Computed values

## triclinic C12H8Br2AuN4 (space group P-1, #2), pressurized to 7.5 GPa
PBEsol+D3 results
remark: doubtful: the average over energy may be far from the value at the Fermi level itself, and can even change the other way
DOS within ~0.4 eV of EF: 0.103 states/eV per atom

## orthorhombic W3NbSi8 (space group Cmmm, #65)
DFT-PBEsol results
DOS within ~0.4 eV of EF: 0.215 states/eV per atom

## trigonal ordered Hf0.8Ti0.2SeTe (space group P3m1, #156), -0.75% [1-100] uniaxial strain
r2SCAN+rVV10 results
DOS within ~0.4 eV of EF: 0.262 states/eV per atom
strain energy Es: 0.393 meV atom⁻¹
axial stress under uniaxial loading (tensile positive): -0.614 GPa

## orthorhombic CrPt3As2 (space group Ibam, #72)
DFT (r2SCAN) results
remark: not the ground state
DOS within ~0.4 eV of EF: 0.537 states/eV per atom
spin polarization near the Fermi level: 0.88 %
largest atomic spin magnetic moment: 2.845 μ_B

## trigonal Nb2Sn3SSe9 (space group P3m1, #156)
r2SCAN+rVV10 results
DOS within ~0.4 eV of EF: 0.282 states/eV per atom

## Fe6Pt5Ni (space group Immm), -1% biaxial strain in the (100) plane
DFT (r2SCAN) results
DOS within ~0.4 eV of EF: 0.622 states/eV per atom
spin polarization near the Fermi level: -56.18 %
largest atomic spin magnetic moment: 3.256 μ_B
strain energy Es: 1.945 meV atom⁻¹
direction-averaged in-plane stress σip (positive for tension): -2.410 GPa

## Zr3W3C5 (space group Cm), -2% biaxial strain in the (001) plane
DFT (r2SCAN) results
DOS within ~0.4 eV of EF: 0.349 states/eV per atom
strain energy Es: 14.94 meV atom⁻¹
direction-averaged in-plane stress σip (positive for tension): -9.629 GPa

## monoclinic CaCuAuSn2 (space group P2/c, #13)
DFT (r2SCAN) results
DOS within ~0.4 eV of EF: 0.367 states/eV per atom

## tetragonal CoRuNi2Cu8 (space group I4/mmm, #139)
HLE17 results
DOS within ~0.4 eV of EF: 0.552 states/eV per atom
spin polarization near the Fermi level: -26.80 %
largest atomic spin magnetic moment: 1.896 μ_B

## CuMoSe4 (space group P1), P1 order with 67% unlike pairs
DFT-PBEsol results
remark: doubtful: a label or description may not fit the structure that was computed
DOS within ~0.4 eV of EF: 0.556 states/eV per atom
total energy with respect to the P-1 configuration with 0% unlike-atom pairs: 30.67 meV atom⁻¹

## orthorhombic ScIn2Te4 (space group Imma, #74)
DFT (r2SCAN) results
DOS within ~0.4 eV of EF: 0.397 states/eV per atom

## tetragonal ScCrO4 (space group I4_1/amd, #141), ferromagnetic
SCAN results
DOS within ~0.4 eV of EF: 0.306 states/eV per atom
spin polarization near the Fermi level: 99.90 %
largest atomic spin magnetic moment: 1.021 μ_B

## trigonal SnMo3Se3Te5 (space group P3m1, #156)
rev-vdW-DF2 results
DOS within ~0.4 eV of EF: 0.250 states/eV per atom

## orthorhombic Mn3Sn2 (space group Pnma, #62), -1.5% isotropic strain within the (001) plane
mTASK results
DOS within ~0.4 eV of EF: 0.427 states/eV per atom
spin polarization near the Fermi level: -47.44 %
largest atomic spin magnetic moment: 3.677 μ_B
measured: unstrained Mn3Sn2 (Pnma): ordered moment 2.3 μB (powder, for Mn, neutron diffraction at low temperature)

## BaCuTeO6 (space group P-31m)
MS-PBEl results
DOS within ~0.4 eV of EF: 0.416 states/eV per atom

## orthorhombic SnWS4 (space group Pmma, #51)
DFT (r2SCAN) results
remark: doubtful: the cells may differ in a second way, such as a distortion that only some of them made, so their differences needn't come from the stated change
DOS within ~0.4 eV of EF: 0.308 states/eV per atom